Crystal, Space group, Case, Functional, Remark, Result, lab value
NiPdSn₂, P2₁/m, -, HSE12s, -, theoretical band gap 0.00 eV, -
CuSiO₃, R3c, -, r2SCAN, -, magnetic moment 0.20 μB per atom, -
RbSbV2O6, I-42m, at 9 GPa, LAK, -, theoretical band gap 0.00 eV, -
BaGeTeO₆, P6̄c2, -, HSE06, -, theoretical band gap 4.94 eV, -
Sc₃InAlN₅, R3m, at p = 6 GPa, r2SCAN, -, lattice constant a 3.135 Å; lattice constant c 38.02 Å; density 5.337 g/cm³; mean distance to the nearest neighbour 2.191 Å; shortest distance from Sc to its first shell of neighbours 2.204 Å; longest distance from Sc to its first shell of neighbours 2.229 Å, -
HfZr6In, Amm2, +1.6% uniaxial strain along [001], r2SCAN, -, "density of states within about 0.4 eV of the Fermi level 1.167 states/eV per atom; energy relative to the unstrained cell 1.993 meV/atom; uniaxial stress, positive in tension 1.614 GPa", -
CuFeBr2I2, P1, +2% biaxial strain in the (001) plane, HSE06, -, volume 37.8 Å³ per atom, -
ZrTiSe₄, P2/m, "-3% strain along the [010] axis, no transverse cell relaxation", LDA, -, "density of states within about 0.2 eV of the Fermi level 0.264 states/eV per atom; energy relative to the unstrained cell 7.288 meV/atom; uniaxial stress, positive in tension -3.697 GPa", -
HfTiO₄, Cmmm, -, SevenNet-0 (machine-learned potential), -, formation energy -3.29 eV per atom, "HfTiO4 (orthorhombic alpha-PbO2 type, disordered, Pbcn): formation enthalpy -2034 kJ/mol (powder, 298 K, oxide-melt solution calorimetry with tabulated oxide enthalpies)"
In₃AlN₃Sb, P3m1, -, HSE06, doubtful: it includes the strain energy of another functional's geometry, formation energy -0.20 eV per atom, -
TiSi, Pm3̄m, -, r2SCAN, -, density of states within about 0.2 eV of the Fermi level 1.416 states/eV per atom; mean Fermi velocity 2.649 10⁵ m/s, -
CuPS3, C2/m, C2/m order with 57% unlike pairs, PBEsol, -, theoretical band gap 0.55 eV, "CuPS3 (P42/mnm): band gap 2.2 eV (298 K, UV-vis diffuse reflectance)"
Ga2Al4N5P, P3m1, -, LDA (VWN), -, density of states within about 0.4 eV of the Fermi level 0.065 states/eV per atom, -
chalcopyrite CdSnP2, I-42d, +3.6% shear strain between [110] and [001], r2SCAN, -, electron effective mass 0.07 electron masses, "unstrained CdSnP2 (chalcopyrite, I-42d): electron mass 0.036 m_e (300 K)"
CaPdO3, P63mc, -, evGW0@r2SCAN, -, theoretical smallest direct gap 3.952 eV, -
HfZr5Se6, P-62m, -, HSE06, -, theoretical band gap 0.00 eV, -